{"compound": "Y₃GaO₆", "space_group": "Cmc2₁", "system": "at 8 gigapascals", "experimental value": "Y3GaO6 (Cmc21) at ambient pressure: band gap 5.49 eV (powder, UV-visible absorption)", "method": "DFT-r2SCAN", "calculated lowest direct band-gap energy E_dir [eV]": 4.732}
{"compound": "MgCdTeS", "space_group": "Pm", "system": "+1.8% [001]/[010] shear strain", "method": "PET-MAD-S 1.6 (machine-learned potential)", "remark": "without LO-TO splitting", "highest Γ-point phonon frequency [1/cm]": 334}
{"compound": "ScGaN₂", "space_group": "R3̄m", "system": "+2% uniaxial strain parallel to [0001]", "method": "DD-RSH-CAM", "calculated band gap E_g [eV]": 2.8}
{"compound": "YScAg₄", "space_group": "C2/m", "system": "+0.5% (010) biaxial strain", "method": "DFT-PBEsol", "electronic density of states near the Fermi level (within about 0.2 eV) [states/eV per atom]": 0.408, "E_strained − E_unstrained [meV atom⁻¹]": 0.291, "average in-plane stress (tensile positive) [GPa]": 0.538}
{"compound": "SbNbO₄", "space_group": "Cmc2₁", "method": "DFT-HSE06", "ΔH_f [eV/atom]": -2.1}
{"compound": "InGa3N3Sb", "space_group": "Pm", "method": "r²SCAN+rVV10", "remark": "doubtful: it includes the strain energy of another functional's geometry", "ΔH_f [eV/atom]": -0.1}
{"compound": "Ti₄BN₃", "space_group": "Pm3̄m", "method": "LAK", "atomic volume [A^3/atom]": 10}
{"compound": "Pb₄CdTe₃Se₂", "space_group": "C2/m", "method": "DFT-HSE06", "atomic volume [A^3/atom]": 31}
{"compound": "CaMgAsCl", "space_group": "R3̄m", "method": "r²SCAN+D3(BJ)", "lowest zone-centre optic mode frequency (negative when imaginary) [1/cm]": 74.15}
{"compound": "Ti₄AuAsO₂", "space_group": "P6̄m2", "method": "DFT-r2SCAN", "ΔH_f [eV/atom]": -1.6}
{"compound": "Hf₃Ti₅In₂", "space_group": "C2", "method": "DFT-PBEsol", "ΔH_f [eV/atom]": -0.1}
{"compound": "BeZn₃Te₄", "space_group": "P3m1", "method": "DFT-r2SCAN", "calculated lowest direct band-gap energy E_dir [eV]": 2.090}
{"compound": "β-Ga₂O₃", "space_group": "C2/m", "system": "+1% (001) biaxial strain", "experimental value": "unstrained Ga2O3 (β, C2/m): band gap 4.85 eV", "method": "B3PW91", "calculated band gap E_g [eV]": 4.3}
{"compound": "Ba₃CaS₄", "space_group": "Cmmm", "method": "DFT-r2SCAN", "remark": "without LO-TO splitting", "highest Γ-point phonon frequency [1/cm]": 254}
{"compound": "Mg₃ZnO₄", "space_group": "I4/mmm", "method": "HSE06+BSE", "n_BSE(589 nm)": 1.885}
{"compound": "Nb₂CSi", "space_group": "P6₃/mmc", "method": "HSE12", "atomic volume [A^3/atom]": 14}
{"compound": "Ag3InGa2S6", "space_group": "C2/m", "method": "r²SCAN+D3(BJ)-ATM", "remark": "doubtful: it includes the strain energy of another functional's geometry", "mixing enthalpy with respect to R3̄m AgGaS₂ and R3̄m AgInS₂ [meV atom⁻¹]": 7.821}
{"compound": "trigonal silver fulminate (AgNCO)", "system": "at 4 gigapascals", "method": "DFT-r2SCAN", "static ε_r": 6}
{"compound": "MgHg₃S₂Te₂", "space_group": "Pm", "method": "DFT-r2SCAN", "atomic volume [A^3/atom]": 30}
{"compound": "Sr3CaS4", "space_group": "Pm-3m", "method": "SG4", "reciprocal of the direction-averaged inverse hole effective mass [mₑ]": 0.488, "G_VRH [GPa]": 35.55, "polycrystalline Young's modulus (Hill) [GPa]": 87.58, "c11 [GPa]": 125.6, "c12 [GPa]": 18.86, "c44 [GPa]": 26.93}
{"compound": "In₂GaAlSb₄", "space_group": "Amm2", "method": "DFT (LDA)", "compression modulus [GPa]": 50}
{"compound": "MgSn₂HgS₄", "space_group": "P2/m", "system": "at the lattice parameters of MgSn₂HgSe₄", "method": "DFT-HSE06", "calculated band gap E_g [eV]": 0.0}
{"compound": "HfCo₂B₂", "space_group": "I4/mmm", "method": "PET-OMat-S (machine-learned potential)", "atomic volume [A^3/atom]": 10}
{"compound": "Ba₃NiO₄", "space_group": "R3̄c", "system": "+1.2% uniaxial strain parallel to [112̄0]", "method": "DFT-HSE06", "magnetization M [μB per atom]": 0.2}
{"compound": "half-Heusler TaRhSn", "method": "rMGGAC", "remark": "doubtful: the run may have ended in a false, metastable or unconverged electronic or spin state", "calculated band gap E_g [eV]": 1.2}
{"compound": "AgCdCl₃", "space_group": "C2/m", "method": "DFT (LDA)", "ΔH_f [eV/atom]": -1.0}
{"compound": "Pd₂SO", "space_group": "Fmmm", "method": "DFT (LDA)", "electronic density of states near the Fermi level (within about 0.4 eV) [states/eV per atom]": 0.281, "mixing enthalpy with respect to P42/mmc PdO and P42/mmc PdS [meV atom⁻¹]": 74.08}
{"compound": "Ga₃Al₂N₄Sb", "space_group": "R3m", "method": "DFT-HSE06", "ΔH_f [eV/atom]": -0.7}
{"compound": "Hg₄Mg₃Se₂Te₅", "space_group": "R3m", "method": "DFT-PBEsol", "G_VRH [GPa]": 12.93, "polycrystalline Young's modulus (Hill) [GPa]": 35.10, "c11 [GPa]": 63.37, "c12 [GPa]": 33.38, "c13 [GPa]": 28.12, "c33 [GPa]": 64.34}
{"compound": "Ta₃W₂Mo", "space_group": "Cmm2", "method": "DFT-r2SCAN", "atomic volume [A^3/atom]": 17}
{"compound": "Zr₂Ir₃Ga₂", "space_group": "R3̄m", "method": "DFT-r2SCAN", "remark": "without LO-TO splitting", "highest Γ-point phonon frequency [1/cm]": 226}
{"compound": "TaPt₂SSe₅", "space_group": "P3m1", "system": "+1.6% (0001) biaxial strain", "method": "r²SCAN+D3(BJ)", "atomic volume [A^3/atom]": 22}